DFT results

cubic LaO2 (space group Fm-3m, #225) by DFT-r2SCAN -> density 6.019 g/cm³, mean distance to the nearest neighbour 2.483 Å, lattice constant a 5.735 Å, shortest distance from La to another atom 2.483 Å
Sn5Ge4Si (space group I-4) by optB86b-vdW -> volume 29.2 Å³/atom
rhombohedral V4Nb (space group R-3m, #166) by DFT-PBEsol (remark: doubtful) -> Drude plasma energy (along c) 6.502 eV
tetragonal Ti4WRu3 (space group P4/mmm, #123) by MACE-MPA-0 (machine-learned potential) -> formation energy -0.57 eV/atom
LiScTe2 (space group P-3m1) by DFT-HSE06 -> lowest optical phonon at the zone centre (negative if imaginary) 96.76 cm⁻¹
orthorhombic In3AlN3As (space group Pmm2, #25) by vdW-DF3-opt1 -> volume 16.9 Å³/atom
tetragonal Sc3RhGa2 (space group P4/mmm, #123) by DFT-PBEsol -> volume 17.5 Å³/atom
orthorhombic ZrTaMo3 (space group Fmm2, #42) by EAM (force field) -> volume 17.1 Å³/atom
tetragonal barium antimonate (BaSb2O6) (space group P4/mmm, #123), (001) biaxial strain, ε = -2% by DFT-HSE06 -> lowest optical phonon at the zone centre (negative if imaginary) 125.6 cm⁻¹
Ba9Te2Se (space group C2/m) by DFT-PBEsol -> longitudinal speed of sound in a polycrystal 2.171 km/s, transverse speed of sound in a polycrystal 1.123 km/s, elastic Debye temperature 99.59 K
tetragonal Rh2AgGa3 (space group P4/mmm, #123) by SevenNet-l3i5 (machine-learned potential) (remark: doubtful: it relaxed to a cell whose proportions differ from the given one's by over 8%) -> volume 15.5 Å³/atom
rhombohedral CdGaSbSe (space group R3m, #160), under biaxial strain of -3% in the (0001) plane, other dimensions fixed by DFT-r2SCAN -> energy relative to the unstrained cell 22.50 meV/atom, mean in-plane stress, positive in tension -4.263 GPa
monoclinic indium tantalate (InTaO4) (space group C2/m, #12) by rVV10 (remark: doubtful: it includes the strain energy of another functional's geometry) -> formation energy -2.47 eV/atom
Pt6Si3Ge (space group C2/m) by DFT-r2SCAN -> mean distance from Ge to its 7 nearest neighbours 2.623 Å, mean distance from Si to its 7 nearest neighbours 2.519 Å
tetragonal Cs2BiOF5 (space group I4mm, #107), lattice parameters set to Cs2VOF5 values by DD-RSH-CAM+SOC -> theoretical smallest direct gap 6.927 eV
monoclinic AuSbS2 (space group Cm, #8) by PET-MAD-S 1.6+D3(BJ) (machine-learned potential) -> volume 23.5 Å³/atom
tetragonal Ni4Zn3Al (space group I4/mmm, #139) by DFT (LDA) -> theoretical band gap 0.00 eV
triclinic Hg3Sb2Cl2 (space group P-1, #2) by rVV10 -> volume 34.1 Å³/atom
rhombohedral VRuCoSi3 (space group R3m, #160), (0001) biaxial strain, ε = +1% by r2SCAN+rVV10 -> density of states within about 0.2 eV of the Fermi level 0.680 states/eV per atom, mean in-plane stress, positive in tension 3.071 GPa
rhombohedral MnCo2Al4 (space group R-3m, #166) by MACE-MPA-0 (machine-learned potential) (remark: not the ground state) -> shear modulus (Hill average) 77.92 GPa, Young's modulus (Hill average) 195.2 GPa, elastic constant C11 242.8 GPa, elastic constant C12 87.60 GPa, elastic constant C13 63.30 GPa, elastic constant C33 269.6 GPa
tetragonal VAu3Cu2 (space group P4/mmm, #123), lattice parameters set to VPd3Cu2 values by DFT (LDA) -> density of states within about 0.2 eV of the Fermi level 0.583 states/eV per atom
monoclinic La4SeS3Cl4 (space group Pm, #6) by DFT-r2SCAN -> volume 24.4 Å³/atom
hexagonal Sc3IrGa2Al3 (space group P-62m, #189) by DFT-HSE06 -> density of states within about 0.2 eV of the Fermi level 0.273 states/eV per atom
BaSr2CaO4 (space group Cmmm), -1.6% biaxial strain in the (001) plane by PET-OMat-S (machine-learned potential) -> volume 17.4 Å³/atom
MgZnSe2 (space group P-4m2) by DFT-r2SCAN -> volume 24.4 Å³/atom
In2O3 (space group Pbcn), +3% biaxial strain in the (010) plane, other dimensions held by DFT-PBEsol (remark: without LO-TO splitting) -> highest zone-center phonon 543 cm-1 [lab value: unstrained In2O3 (cubic bixbyite, Ia-3): highest zone-centre phonon 628 cm⁻¹ (powder, 300 K, Raman scattering)]
orthorhombic Ru2RhAg (space group Pmmm, #47) by DFT (LDA) -> volume 13.9 Å³/atom
cubic MnGa4 (space group Im-3m, #229), under biaxial strain of +2% in the (001) plane, other dimensions fixed by HISS -> density of states within about 0.4 eV of the Fermi level 0.291 states/eV per atom, largest spin moment on one atom 3.523 μB, energy relative to the unstrained cell 5.882 meV/atom, mean in-plane stress, positive in tension 2.504 GPa [lab value: unstrained MnGa4 (cubic PtHg4 type, Im-3m): ordered moment 0.8 μB (for Mn, 1.5 K, neutron powder diffraction)]
orthorhombic B4P3N (space group Imm2, #44), under biaxial strain of +3% in the (010) plane, other dimensions fixed by rVV10 (remark: without LO-TO splitting) -> highest zone-center phonon 985 cm-1
MgLaZn2In (space group F222) by DFT-r2SCAN -> volume 22.5 Å³/atom
monoclinic Cs2KRbPt2C4 (space group Cm, #8), (010) biaxial strain, ε = -1% by SCAN0 -> theoretical band gap 2.55 eV
monoclinic Sr2Sc3InO8 (space group Cm, #8), (100) biaxial strain, ε = +2.25% by vdW-DF3-opt1 -> energy relative to the unstrained cell 9.765 meV/atom, mean in-plane stress, positive in tension 5.562 GPa